formula	space group	system	method	remark	result	expt.
Ti4TaNbMo6	Cm	-	PET-OMat-S (machine-learned potential)	-	shear modulus (Hill average) 48.68 GPa; Young's modulus (Hill average) 134.2 GPa; highest zone-centre vibration of the computed cell 266.8 cm⁻¹; energy of mixing from Ti2NbMo3 and Ti2TaMo3 in the Amm2 structure 0.167 meV/atom; Poisson's ratio (Hill average) 0.378; longitudinal speed of sound in a polycrystal 5.306 km/s	-
Rb2CdF4	I4/mmm	+1.6% biaxial strain in the (001) plane	DFT-r2SCAN	-	lowest optical phonon at the zone centre (negative if imaginary) 50.48 cm⁻¹; mean electronic relative permittivity 2.140; long-wavelength refractive index (mean over directions) 1.463; birefringence (extraordinary less ordinary index) -0.001	-
PbZn3Te4	P-43m	-	DFT-r2SCAN	doubtful: the gap is so narrow that the bands may be inverted	hole mass (harmonic mean over directions) 0.517 m_e	-
ZrSi2C3	Imm2	-	DFT-r2SCAN	-	mean electron mass 0.34 electron masses	-
La2LuScO6	P21/c	-	PET-OMAD-S+D3(BJ) (machine-learned potential)	-	volume 13.7 Å³ per atom	-
tetragonal barium peroxide	-	+3.6% shear, axes [001] and [110]	DFT-PBEsol	without LO-TO splitting	top optical phonon 918 cm⁻¹	unstrained BaO2 (I4/mmm): highest zone-centre phonon = 843 cm⁻¹ (powder, Raman)
Co3RuGeSi3	R3	-	DFT-PBEsol	-	elastic constant C13 155.2 GPa; elastic constant C33 377.1 GPa; elastic constant C44 102.7 GPa; largest spin moment on one atom 0.282 μB; Poisson's ratio (Hill average) 0.299; longitudinal speed of sound in a polycrystal 6.780 km/s	-
WPd3	I4/mmm	external pressure of 5 GPa	DFT-HSE06	-	density of states within about 0.2 eV of the Fermi level 0.481 states/eV per atom; mean Fermi velocity 5.394 10⁵ m/s	-
Li2Pd3Zn	P4/mmm	-	LDA (VWN)	-	calculated band gap 0.00 eV	-
GeSSe	P21/c	-	BEEF-vdW	-	mean electron mass 0.96 electron masses	-
B3N2P	I-4m2	(110) biaxial strain, ε_∥ = +1.5%, ε_⊥ = 0	DFT-HSE06	-	calculated band gap 2.22 eV	-
SrRhZn	P4/nmm	-	PET-MAD-S 1.6 (machine-learned potential)	-	shear modulus (Hill average) 23.11 GPa; Young's modulus (Hill average) 59.19 GPa; elastic constant C11 82.38 GPa; elastic constant C12 17.55 GPa; elastic constant C13 37.65 GPa; elastic constant C33 55.19 GPa	-
Ta5Mo	P4/mmm	-	DFT-r2SCAN	-	lowest optical phonon at the zone centre (negative if imaginary) 42.60 cm⁻¹	-
Sr3PBr3	Pm-3m	-	DFT-PBEsol	-	hole mass (harmonic mean over directions) 0.370 m_e; shear modulus (Hill average) 21.13 GPa; Young's modulus (Hill average) 52.59 GPa; elastic constant C11 84.84 GPa; elastic constant C12 9.10 GPa	-
SrAg2S2	I4/mmm	-	PET-OMAD-S+D3(BJ) (machine-learned potential)	-	bulk modulus 76 GPa	-
AlGa3TiO8	Cm	external pressure of 5 GPa	DFT-HSE06	-	calculated band gap 4.38 eV	-
SrHgIn2Ge	I4mm	-0.8% (110) biaxial strain	DFT-r2SCAN	-	energy relative to the unstrained cell 0.455 meV/atom; mean in-plane stress, positive in tension -0.433 GPa	-
Cs2RbIrCl6	Fm-3m	-	DFT-HSE06	-	density 3.859 g/cm³; mean distance to the nearest neighbour 2.733 Å; lattice constant a 10.92 Å; mean distance from the Rb site to its 6 nearest neighbours 3.106 Å	-
In2Ga5N6Sb	R3m	-	PET-OMAD-S (machine-learned potential)	-	elastic constant C11 202.3 GPa; elastic constant C12 89.57 GPa; elastic constant C13 46.03 GPa; elastic constant C33 181.0 GPa; elastic constant C44 -38.07 GPa	-
CsRbBi2F8	C2	-	SevenNet-l3i5+D3(BJ) (machine-learned potential)	-	volume 19.3 Å³ per atom	-
CaAu2Al	P63/mmc	-	r2SCAN+SOC	-	volume 20.7 Å³ per atom	-
Sc3Zn2Ga	P-3m1	-	DFT-PBEsol	-	resistivity times mean free path, ρλ (in the basal plane) 12.94 10⁻¹⁶ Ω m²; resistivity times mean free path, ρλ (along c) 13.76 10⁻¹⁶ Ω m²; Poisson's ratio (Hill average) 0.260; longitudinal speed of sound in a polycrystal 5.410 km/s; transverse speed of sound in a polycrystal 3.083 km/s; elastic Debye temperature 389.1 K	-
GaAlNP	Pmn21	-	MACE-MPA-0 (machine-learned potential)	-	volume 15.6 Å³ per atom	-
Sr2Mg2SiGe	P4mm	-2.25% strain along [110], no Poisson relaxation	PET-OMAD-S (machine-learned potential)	without LO-TO splitting	top optical phonon 292 cm⁻¹	-